Computed values

* TiCu [R-3m, no. 166]: PET-OMat-S (machine-learned potential) elastic tensor component C11 134.7 GPa, elastic tensor component C12 87.72 GPa, elastic tensor component C13 88.43 GPa, elastic tensor component C33 214.8 GPa, elastic tensor component C44 35.41 GPa
* AuAlSe2 [P3m1, no. 156]: PET-MAD-S 1.6 (machine-learned potential) elastic tensor component C11 57.22 GPa, elastic tensor component C12 43.64 GPa, elastic tensor component C13 -3.52 GPa, elastic tensor component C33 57.95 GPa, elastic tensor component C44 0.03 GPa
* MnVO3 [R-3, no. 148]: SevenNet-0 (machine-learned potential) (remark: doubtful: the cell is unstable against strain in DFT) elastic tensor component C11 190.1 GPa, elastic tensor component C12 159.3 GPa, elastic tensor component C13 101.4 GPa, elastic tensor component C33 179.9 GPa, elastic tensor component C44 25.60 GPa
* KInSe2 [P-4m2, no. 115]: DFT (PBEsol) (remark: doubtful: the cell is unstable against strain in DFT) elastic tensor component C11 50.17 GPa, elastic tensor component C12 6.43 GPa, elastic tensor component C13 21.04 GPa, elastic tensor component C33 57.83 GPa, elastic tensor component C44 -10.25 GPa
* SbBN2 [R3m, no. 160]: MACE-MPA-0 (machine-learned potential) elastic tensor component C11 296.4 GPa, elastic tensor component C12 187.0 GPa, elastic tensor component C13 41.59 GPa, elastic tensor component C33 439.6 GPa, elastic tensor component C44 -10.40 GPa
* Pd [Fm-3m]: GFN1-xTB (tight binding) elastic tensor component C11 149.1 GPa, elastic tensor component C12 150.8 GPa, elastic tensor component C44 17.23 GPa; vs experiment: C11 = 224 GPa (single crystal, 298 K), C12 = 176.1 GPa (0 K, low-temperature limit), C44 = 71.2 GPa (fcc, 0 K)
* BaSrVSnO6 [P3m1]: MACE-MPA-0 (machine-learned potential) elastic tensor component C11 92.21 GPa, elastic tensor component C12 35.41 GPa, elastic tensor component C13 18.96 GPa, elastic tensor component C33 222.5 GPa, elastic tensor component C44 -16.89 GPa
* Ni4AgCuSn2 [R-3m, no. 166]: PET-OMat-S (machine-learned potential) elastic tensor component C11 224.5 GPa, elastic tensor component C12 114.2 GPa, elastic tensor component C13 88.89 GPa, elastic tensor component C33 230.6 GPa, elastic tensor component C44 24.90 GPa